Simulation summary

crystal & symmetry & case & theory & remark & result & measured \\
\hline
LiGaSnSe4 & I-4 & - & DFT-r2SCAN & - & CBM effective mass 0.27 mₑ & - \\
LiSc4Ru2 & R-3m & - & DFT-HSE06 & - & elastic stiffness c33 132.6 GPa; elastic stiffness c44 35.72 GPa; polycrystalline Poisson's ratio ν (Hill average) 0.390; longitudinal acoustic velocity (polycrystalline average) 5.036 km/s; polycrystalline transverse sound velocity 2.140 km/s; elastic-constant Debye temperature T_D 270.6 K & - \\
BaSrZn2Sn2 & P-3m1 & -2.4% biaxial strain in the (0001) plane & DFT-HSE06 & - & average DOS within approximately ±0.2 eV of the Fermi level 0.183 states/eV per atom & - \\
C8H8N2Se2 & C2/c & at 3 GPa & rVV10 & - & calculated band gap 0.72 eV & - \\
BaSrIn4O8 & Pm & at 12 GPa & DFT-HSE06 & - & calculated band gap 3.95 eV & - \\
C2H6N4O2 & P21/c & - & r²SCAN+D3(BJ) & - & harmonic average of the effective mass of holes over crystal directions 3.733 mₑ & - \\
SrMoO4 (strontium molybdate(VI)) & I41/amd & - & DFT-r2SCAN & - & average volume per atom 16.8 Å^3/atom & SrMoO4 (I41/a): volume 14.55 Å³/atom (diffraction) \\
SiO2 (silicon dioxide) & P6222 & - & DFT-HSE06 & - & calculated band gap 7.49 eV & SiO2 (phase not stated): band gap 9.0 eV (indirect) \\
Ca3Ag2Al & P4/mmm & - & PET-OMat-S (machine-learned potential) & - & shear modulus (VRH average) 18.66 GPa; VRH Young's modulus 47.87 GPa; elastic stiffness c11 52.91 GPa; elastic stiffness c12 25.64 GPa; elastic stiffness c13 30.05 GPa; elastic stiffness c33 54.10 GPa & - \\
Ge3O4 & Pbam & - & DFT-r2SCAN & - & calculated band gap 1.89 eV & - \\
MnZrO3 & R3c & -0.75% biaxial strain in the (0001) plane & rigid-ion Morse (force field) & - & strain energy 1.163 meV/atom; mean in-plane normal stress in the tension-positive convention -2.017 GPa & - \\
Ga5Sn2 & C2/m & - & PET-OMAD-S (machine-learned potential) & - & E_f 0.05 eV/atom & - \\
Au7Ag2In2 & C2/m & -0.5% uniaxial strain along [001] & DFT-r2SCAN & - & average DOS within approximately ±0.4 eV of the Fermi level 0.293 states/eV per atom & - \\
Mg2LaTaO6 & R-3 & - & DFT-HSE06 & - & calculated band gap 5.92 eV & - \\
CsZn4Bi3 & P4/mmm & - & PET-OMat-S (machine-learned potential) & - & E_f -0.03 eV/atom & - \\
B6P3BiSb2 & P3m1 & - & LAK & - & E_f 0.25 eV/atom & - \\
Ru2O2BrF3 & C2 & - & r²SCAN+rVV10 & - & mass per unit volume 5.143 g/cm³; nearest-neighbor distance averaged over all atoms 1.984 Å; lattice parameter a 4.876 Å; length of lattice vector b 10.11 Å; c lattice constant 4.891 Å; angle β between the conventional lattice vectors a and c 96.16 ° & - \\
Ta8NbV5 & Pm & - & SG4 & - & average DOS within approximately ±0.4 eV of the Fermi level 1.493 states/eV per atom & - \\
B1 indium(III) nitride & - & -0.8% biaxial strain in the (001) plane & SevenNet-l3i5 (machine-learned potential) & without LO-TO splitting & highest optical phonon frequency at Γ 294 cm⁻¹ & InN (F-43m): highest zone-centre phonon 457 cm⁻¹ (film, Raman scattering) \\
BaSr2MgTe4 & P2/m & - & DFT-r2SCAN & - & harmonic average of the effective mass of holes over crystal directions 0.377 mₑ; shear modulus (VRH average) 19.57 GPa; VRH Young's modulus 49.68 GPa; polycrystalline Poisson's ratio ν (Hill average) 0.269; longitudinal acoustic velocity (polycrystalline average) 3.595 km/s & - \\
FePt4Zn & P4/mmm & - & DFT-r2SCAN & - & net spin moment 0.67 μ_B/atom & - \\
Sb4TeSe3Cl4 & P3m1 & on the lattice of Sb4TeSe3Br4 & DFT (LDA) & - & CBM effective mass 0.22 mₑ & - \\
CS2 (carbon disulphide) & Pbcn & at 1.5 GPa & optB88-vdW & - & average volume per atom 22.7 Å^3/atom & - \\
Ti2CrN3 & I4/mmm & -2.25% biaxial strain in the (001) plane & LAK & - & net spin moment 0.33 μ_B/atom & - \\
SrRuFeO6 & P-31c & -4.5% biaxial strain in the (0001) plane & CHGNet 0.3.0 (machine-learned potential) & - & average volume per atom 13.2 Å^3/atom & - \\
SrMg2V2O8 & R3m & - & PBE0 & - & calculated band gap 5.21 eV & - \\
InScPt2Ga2 & P-3m1 & at 7.5 GPa & MS-PBEl & doubtful: the cell isn't fully relaxed & average DOS within approximately ±0.2 eV of the Fermi level 0.401 states/eV per atom & - \\
GaAl4As4Sb & Imm2 & - & DFT-PBEsol & - & calculated E_g^dir 0.855 eV & - \\
MnAuNiAl & Pmmm & on the lattice of MnRhNiAl & HISS & doubtful: it relaxed to a cell whose proportions differ from the given one's by over 8% & calculated band gap 0.00 eV & - \\
PbBi2Te2Se2 & P2/m & -3% uniaxial strain along [100] & r²SCAN+rVV10 & - & lattice parameter a 7.223 Å; length of lattice vector b 4.364 Å; c lattice constant 14.45 Å; mass per unit volume 7.751 g/cm³; nearest-neighbor distance averaged over all atoms 2.987 Å; shortest Se nearest-neighbour distance 2.814 Å & - \\
ZrVSnS6 & P3m1 & - & DFT (LDA) & doubtful: it includes the strain energy of another functional's geometry & E_f -1.08 eV/atom & - \\
chalcopyrite CuInS2 & I-42d & - & DFT-HSE06 & - & calculated E_g^dir 1.234 eV & band gap 1.53 eV (chalcopyrite) \\